According to DFT-HSE06, a 2D form of ordered W0.5Mo0.5S2 (in-plane ε_xx = ε_yy = -0.75%) has a calculated smallest direct gap of 2.328 eV.
At the SCAN level, Zr2GeO6 (P-3m1) shows a calculated smallest direct gap of 2.627 eV.
According to revTPSS, InSi2TaO8 (I-4m2) has a calculated smallest direct gap of 3.927 eV.
At the GW (G0W0@PBE) level, cubic PbTiO3 (Pm-3m) (started as Pmmm) shows a calculated smallest direct gap of 2.842 eV.
At the DFT-r2SCAN level, Lu2O3 (P-4m2) shows a calculated smallest direct gap of 1.581 eV. When Lu2O3 (Ia-3) is measured, the band gap is 5.5 eV (optical edge).
According to HSE06@PBE, Ga4SbAs2P (P-42m) has a calculated smallest direct gap of 0.828 eV.
At the WC level, spinel Ge3N4 shows a calculated smallest direct gap of 1.873 eV.
According to PBEsol+U, ordered Mg0.25Zn0.75O (I-42m) ((100) in-plane biaxial strain of +1.5%) has a calculated smallest direct gap of 1.778 eV. Measurements on Mg0.25Zn0.75O (alloy, P63mc) find a band gap of 3.83 eV (film, optical absorption).